Simulation summary

According to PBE0, Ti2Lu2La3KO12 [Pn-3] has a calculated lowest direct bandgap of 5.49 eV, a calculated band gap with SOC of 5.43 eV, a ρ_calc of 6.80 g/cm^3 and a formation energy with respect to competing phases of 60 meV atom⁻¹.

According to r2SCAN, Be7O6S [R3] has a calculated lowest direct bandgap of 5.94 eV.

At the HSE06 level, Ga2S3 [R-3m] shows a calculated lowest direct bandgap of 1.36 eV and a calculated band gap with SOC of 0.87 eV. When Ga2S3 (Cc) is measured, the band gap is 2.8 eV and the band gap is 3.2 eV.

At the HSE06 level, baddeleyite-type NbON [P21/c] shows a calculated lowest direct bandgap of 2.94 eV, a calculated band gap with SOC of 2.81 eV, a ρ_calc of 6.45 g/cm^3 and a formation energy with respect to competing phases of -24 meV atom⁻¹. Experiment gives NbON (P21/c) a band gap of 2.1 eV (film).